Within DFT (PBE), BaHfMoO6 in F-43m, No. 216 is found to have a volume of 14.6 Å³/atom.
Within DFT (PBEsol), Sr2InNbO6 in P4/mmm, No. 123 is found to have a volume of 13.6 Å³/atom. As measured, Sr2InNbO6 (P21/c) has a volume of 13.35 Å³/atom (diffraction).
Na3HI2 in P4/mmm, No. 123 was studied in HSE06@PBE, where its calculated smallest direct gap equals 4.800 eV.
Within vdW-DF2, Ti4CrN5 in Immm, No. 71 is found to have a formation energy of -1.71 eV/atom.
ordered Ge0.2Si0.8C in R3m, No. 160 (at p = 6 GPa) was studied in GFN1-xTB (tight binding), where its volume equals 11.2 Å³/atom.
CaCN2 in R-3m (+1% biaxial strain in the (0001) plane) was studied in DFT (PBEsol), where its electron effective mass equals 0.61 m_e.
VMoS2Se2 in P-6m2 was studied in PBE+D3(BJ), where its magnetic moment equals 0.14 μB/atom.
T′-La4Ni3O8 (ε_biax = +2% in the (001) plane, all other strains zero) was studied in DFT (PBE), where its magnetic moment equals 0.12 μB/atom.
MgCoO2 in Cm, No. 8 was studied in DFT (PBE), where its mean distance from the Co site to its 4 nearest neighbours equals 1.989 Å.
Within PBE+D3(BJ), ordered SnS1.5Se0.5 in P3m1, No. 156 (-1% (0001) biaxial strain) is found to have a calculated smallest direct gap of 0.712 eV.
CsRbSnI6 in P4/nmm, No. 129 was studied in DFT (PBE) (remark: doubtful: it includes the strain energy of another functional's geometry), where its formation energy equals -1.05 eV/atom.
hcp Cu (P-3m1 starting geometry) was studied in rev-vdW-DF2 (remark: doubtful: it includes the strain energy of another functional's geometry), where its energy relative to the hcp structure equals 0.010 meV/atom.
CuBr-IV in P4/nmm was studied in DFT-LDA, where its calculated band gap equals 0.83 eV. When CuBr (γ, cubic, F-43m) is measured, the band gap is 3.08 eV (direct, at low temperature).
Within MACE-MPA-0 (machine-learned potential), Zr2MnCoSe2 in R3m, No. 160 is found to have an elastic constant C44 of 34.71 GPa.
CdGe4S5 in I4/mmm, No. 139 was studied in PET-OMat-S (machine-learned potential), where its lowest optical phonon at the zone centre (negative if imaginary) equals -122.0 cm⁻¹.
Within SevenNet-0 (machine-learned potential), NbMoCo10 in R-3, No. 148 is found to have a lowest optical phonon at the zone centre (negative if imaginary) of 77.85 cm⁻¹.
InGaAl2N4 in Pm, No. 6 (ε_biax = +2.25% in the (010) plane, all other strains zero) was studied in DFT (PBEsol), where its hole mass (harmonic mean over directions) equals 0.468 m_e, its energy relative to the unstrained cell equals 15.27 meV/atom and its mean in-plane stress, positive in tension equals 8.928 GPa.
Within PET-OMAD-S (machine-learned potential), ordered Mo0.5W0.5O2 in Cmmm, No. 65 is found to have a volume of 10.9 Å³/atom.
Within PW91, BaCaMn2O6 in P4/mmm, No. 123 (remark: not the ground state) is found to have a magnetic moment of 0.60 μB/atom.
Within PBE+D3(BJ), AuGaS2 in P4/nmm, No. 129 (remark: doubtful) is found to have a density of states within about 0.2 eV of the Fermi level of 0.243 states/eV per atom.
Rb3Cr5O9 in P31m, No. 157 was studied in PBE+U, where its lattice constant a equals 9.025 Å and its lattice constant c equals 6.009 Å.
fergusonite LaNbO4 in C2/c (+1% biaxial strain in the (010) plane) was studied in DFT (PBEsol), where its energy relative to the unstrained cell equals 2.141 meV/atom and its mean in-plane stress, positive in tension equals 2.592 GPa.
Within DFT (PBEsol), YInN2 in P4/mmm, No. 123 is found to have a volume of 13.5 Å³/atom.
Within PET-OMat-S (machine-learned potential), FeB-type TiSi (uniaxial [010] strain of +1%) is found to have a lowest optical phonon at the zone centre (negative if imaginary) of 167.8 cm⁻¹.
Within DFT (PBE), ReMoO6 in Cmmm, No. 65 (using the WMoO6 cell parameters) (remark: doubtful) is found to have a density of states within about 0.4 eV of the Fermi level of 0.226 states/eV per atom.
rutile GeO2 (at p = 5 GPa) was studied in DFT (PBEsol), where its volume equals 9.2 Å³/atom. In experiments on GeO2 (P42/mnm) at ambient pressure, the volume is 9.23 Å³/atom (diffraction).
HfSSe in P3m1, No. 156 (ε_biax = -3.6% in the (0001) plane, all other strains zero) was studied in rev-vdW-DF2 (remark: without LO-TO splitting), where its highest zone-center phonon equals 319 cm-1.
Within DFT (PBEsol), VSe in Cmcm, No. 63 (+2% (001) biaxial strain) is found to have a largest spin moment on one atom of 1.983 μB, an energy relative to the unstrained cell of 3.461 meV/atom and a mean in-plane stress, positive in tension of 1.632 GPa.
RuIrGe in P4/nmm was studied in DFT (PBEsol), where its volume equals 14.7 Å³/atom.
TiPtSi in F-43m, No. 216 was studied in DFT (PBE), where its calculated band gap equals 0.87 eV.
AlSc2N3 in Immm, No. 71 was studied in PET-MAD-S 1.6 (machine-learned potential), where its volume equals 10.3 Å³/atom.
TiO2(B) in C2/m, No. 12 was studied in GFN1-xTB (tight binding) (remark: doubtful), where its electron effective mass equals 2.45 m_e. As measured, TiO2 (anatase, I41/amd) has an electron mass of 1 m_e (smallest effective mass, slightly oxygen-deficient).